We ran r²SCAN+D3(BJ) on C28H14O6 (P21/c) and found that its theoretical minimum direct band gap is 0.521 eV.

We ran HSE06@PBE on monoclinic Cd4Se3Te (Cm, #8) (+2.4% (100) biaxial strain) and found that its theoretical minimum direct band gap is 1.106 eV.

We ran OFR2 on orthorhombic CClF3 (Cmc21, #36) (at 3 GPa) and found that its theoretical minimum direct band gap is 7.018 eV.

We ran MS0 on cubic BaF6Sn (Fm-3m, #225) (+1.6% (111) biaxial strain) and found that its theoretical minimum direct band gap is 6.583 eV.

When BaSbAsO6 (P-31m) is calculated with GW (G0W0 from r²SCAN), the theoretical minimum direct band gap is 5.526 eV.

We ran PBEsol on Pb2Zn4SSe5 (Cm) (on the lattice of Cd2Zn4SSe5) and found that its theoretical minimum direct band gap is 1.246 eV.

We ran HSE06 on LuTaSe4 (P2/c) (+3.6% shear strain between [001] and [010]) and found that its theoretical minimum direct band gap is 1.265 eV and its hole effective mass mh* harmonically averaged over directions is 0.337 mₑ.

We ran HSE06 on monoclinic La4O10PbSn (P2/m, #10) (under uniaxial strain of +3% in the [010] direction) and found that its theoretical minimum direct band gap is 2.652 eV, its hole effective mass mh* harmonically averaged over directions is 1.779 mₑ, its energy relative to the unstrained structure is 8.822 meV atom⁻¹ and its applied uniaxial stress (σ > 0 for tension) is 6.787 GPa.

Experimentally, Ar (Fm-3m) at ambient pressure has a band gap of 14.2 eV (exciton series limit in absorption and reflection). When fcc Ar (Fm-3m, #225) (at 1.5 GPa) is calculated with HSE06+D3, the theoretical minimum direct band gap is 10.52 eV.

When triclinic C5H9Br4Hg2NO2 (P1, #1) (cell parameters taken from C5H9Cl4Hg2NO2) is calculated with HSE06+D3, the theoretical minimum direct band gap is 4.132 eV and the hole effective mass mh* harmonically averaged over directions is 1.315 mₑ.

We ran HSE06+D3 on trigonal AlGa7Se5Te3 (P3m1, #156) (at 2 GPa) and found that its theoretical minimum direct band gap is 1.374 eV.

We ran WC on tetragonal Cu2O2SSb2Se (P4mm, #99) (remark: doubtful: the gap is so narrow that the bands may be crossed or inverted) and found that its theoretical minimum direct band gap is 0.426 eV.

We ran DSH on C6H2Cl2O4 (P21/c) (at 1.5 GPa) and found that its theoretical minimum direct band gap is 2.997 eV.

We ran PBEsol on rhombohedral CsLuS2 (R-3m, #166) and found that its theoretical minimum direct band gap is 2.563 eV.

We ran optB88-vdW on rhombohedral GaInMgO4 (R3m, #160) (-1.6% (0001) biaxial strain) and found that its theoretical minimum direct band gap is 2.065 eV.

We ran HSE06 on orthorhombic GePtTe (Pca21, #29) and found that its theoretical minimum direct band gap is 0.838 eV and its hole effective mass mh* harmonically averaged over directions is 0.200 mₑ.

We ran B3PW91 on trigonal NiPt2Si3Ti3 (P3m1, #156) (under uniaxial strain of +2% in the [11-20] direction) and found that its theoretical minimum direct band gap is 2.220 eV.

When monoclinic HfPtS8TiZr (P2/m, #10) is calculated with SCAN, the theoretical minimum direct band gap is 0.673 eV.

We ran HSE06+D3(BJ) on trigonal Mo2S8Zr (P-3m1, #164) and found that its theoretical minimum direct band gap is 1.145 eV.

We ran HSE06 on MgLa2GeO6 (R-3) (-3% biaxial strain in the (0001) plane, other dimensions held) and found that its theoretical minimum direct band gap is 6.146 eV and its mean biaxial stress (tension positive) is -14.30 GPa.

We ran PBEsol on cubic Cs2F6KSb (Fm-3m, #225) and found that its theoretical minimum direct band gap is 4.181 eV.

Experimentally, GeO2 (rutile, P42/mnm) has a band gap of 4.68 eV (10 K, optical absorption). We ran evGW0@r²SCAN on β-quartz GeO2 and found that its theoretical minimum direct band gap is 7.088 eV.

We ran HSE06 on cubic Cd4FeHf (F-43m, #216) (cell parameters taken from HfFeZn4) and found that its theoretical minimum direct band gap is 0.753 eV.

When cubic Al6Ba4O12Se (I-43m, #217) is calculated with r2SCAN, the theoretical minimum direct band gap is 3.367 eV.

When triclinic BaO5SrY2 (P-1, #2) (under biaxial strain of +1.5% in the (001) plane, other dimensions fixed) is calculated with HSE06, the theoretical minimum direct band gap is 4.769 eV.

We ran r²SCAN+D4 on rhombohedral AlGaIn3N5 (R3m, #160) (-2.25% strain along [11-20], no Poisson relaxation) and found that its theoretical minimum direct band gap is 0.404 eV.

We ran HSE06+D3(BJ) on monoclinic HfSSe3Ti (Pm, #6) (+3% [010]/[100] shear strain) and found that its theoretical minimum direct band gap is 0.736 eV.

When cubic AlAu4Ga3Zr4 (P-43m, #215) (+3% strain along [001], no Poisson relaxation) is calculated with r²SCANh, the theoretical minimum direct band gap is 1.097 eV and the median of the optical transition energies is 3.067 eV.

We ran SCC-DFTB+LJ (tight binding) on triclinic C34H26 (P-1, #2) (at 1.5 GPa) and found that its theoretical minimum direct band gap is 2.279 eV.

We ran HSE06@PBE on trigonal Al5InN6 (P3m1, #156) and found that its theoretical minimum direct band gap is 2.620 eV.

When Cd4ZnS5 (I-4m2) is calculated with AM05, the theoretical minimum direct band gap is 1.164 eV.

When monoclinic Al3As2GaN2 (Cm, #8) (-1.5% (010) biaxial strain) is calculated with HSE06, the theoretical minimum direct band gap is 0.888 eV.